Calculated properties

- CdCs2O6Se2 in R-3m, no. 166, +0.75% isotropic strain within the (10-10) plane: DFT-PBE (remark: doubtful) directionally averaged hole effective mass (harmonic mean) 6.055 m0
- CoCu in P-6m2, no. 187: EAM (force field) (remark: without LO-TO splitting) highest optical phonon frequency at Γ 294 cm⁻¹
- SrCaCd4P4 in C2/m: DFT-PBEsol mean atomic volume 22.4 Å³/atom
- CaScGa8 in C2/m, +2.25% shear strain between [001] and [010]: DFT-PBE (remark: doubtful) average DOS within approximately ±0.2 eV of the Fermi level 0.412 states/eV per atom
- PtS2, 2D slab: DFT (LDA) lowest zone-center optical phonon frequency (negative if imaginary) 305.5 cm⁻¹
- AsB2N in P-6m2, no. 187: DFT-HSE06 theoretical energy gap 0.00 eV
- cubic BiRb3, under uniaxial strain of -1.6% in the [110] direction: PET-OMAD-S (machine-learned potential) mean atomic volume 44.2 Å³/atom
- AlBN2 in R3m, no. 160: DFT-PBEsol (remark: without LO-TO splitting) highest optical phonon frequency at Γ 1022 cm⁻¹
- SnSiO4 in C2, +3% biaxial strain in the (100) plane: HSE06@PBE theoretical energy gap 4.53 eV
- LuO3Y in Pm-3m, no. 221: TPSS directionally averaged hole effective mass (harmonic mean) 0.731 m0
- O6PdSr2Te in I4/m, no. 87: DFT-PBE theoretical energy gap 0.93 eV
- tetragonal BiClO, under uniaxial strain of +2% in the [001] direction: PBE+D3(BJ) energy difference ΔE with respect to the unstrained lattice 0.608 meV atom⁻¹, uniaxial stress σ (positive in tension) 0.664 GPa
- rock-salt SSc in Fm-3m, no. 225, +1.5% isotropic strain within the (110) plane: PET-OMAD-S (machine-learned potential) mean atomic volume 17.3 Å³/atom; vs experimental value: unstrained SSc (Fm-3m): volume = 17.23 Å³/atom (diffraction)
- Al14EuLa3Pt2 in Imm2, no. 44: PBE+U theoretical band gap on the k-point mesh, which may exceed the true gap (0 if below 0.1 eV) 0.00 eV
- Ga3InN6Sc2 in P31m, no. 157: PET-OMat-S (machine-learned potential) bulk modulus B 140 GPa
- Al5Co2Pt3 in Cmmm, no. 65: PET-OMat-S (machine-learned potential) formation energy -0.78 eV per atom
- Al3AsP2 in Imm2, no. 44, under uniaxial strain of -1.5% in the [001] direction: DFT-PBEsol energy difference ΔE with respect to the unstrained lattice 1.163 meV atom⁻¹, uniaxial stress σ (positive in tension) -1.131 GPa
- Rh2NiCu in Cm: PET-OMat-S (machine-learned potential) bulk modulus B 192 GPa
- AlGa2O6Sc in Cm, no. 8: MACE-MPA-0 (machine-learned potential) mean atomic volume 10.7 Å³/atom
- CuNi2Sn in F-43m, no. 216, at 1.5 gigapascals: DFT (LDA) average DOS within approximately ±0.2 eV of the Fermi level 0.525 states/eV per atom, Fermi velocity averaged over the Fermi surface 6.424 10⁵ m/s
- O3-type CoNaO2, +3% [1-100] uniaxial strain, lateral dimensions fixed: TASK (remark: doubtful: the result may have an error that comes from the set-up or the analysis) electron band mass 1.53 m0
- B5N8Sb3 in P3m1, no. 156: DFT (LDA) average DOS within approximately ±0.4 eV of the Fermi level 0.095 states/eV per atom
- Cs2F6FeNa in Fm-3m, no. 225: PBE+U magnetic moment 0.50 μB/atom
- Al2Ga2LuO12Sc3 in R3, no. 146, +2.4% [0001] uniaxial strain, lateral dimensions fixed: revTPSS (remark: doubtful: it includes the strain energy of another functional's geometry) energy difference ΔE with respect to the unstrained lattice 9.854 meV atom⁻¹
- ordered Cd0.2Zn0.8O in Cm, no. 8, +1.6% isotropic strain within the (001) plane: DFT-PBEsol mean atomic volume 12.7 Å³/atom
- orthorhombic Ca2Si, under uniaxial strain of -2% in the [010] direction: SevenNet-0+D3(BJ) (machine-learned potential) (remark: without LO-TO splitting) highest optical phonon frequency at Γ 261 cm⁻¹
- Ag6CuVF12 in R-3: PBE+U formation energy -1.75 eV per atom
- Ti3Co3GeSi2 in P-62m: DFT-PBE unit cell dimension a 6.046 Å, unit-cell parameter c 3.773 Å, ρ 6.245 g/cm^3, avg. NN distance r_NN 2.418 Å
- ordered In0.2Ga0.8N in R3m, no. 160, -1.5% isotropic strain within the (0001) plane: DFT (LDA) electron band mass 0.14 m0
- PdCr2RuP4 in P-3m1, +1.2% biaxial strain in the (0001) plane: DFT-PBE mean atomic volume 13.9 Å³/atom
- ordered Si0.5Ge0.5 in R-3m, no. 166: DFT-PBE bulk modulus B 75 GPa
- Co12TaTi3 in R-3m, no. 166, -1.2% isotropic strain within the (0001) plane: optB86b-vdW theoretical energy gap 0.00 eV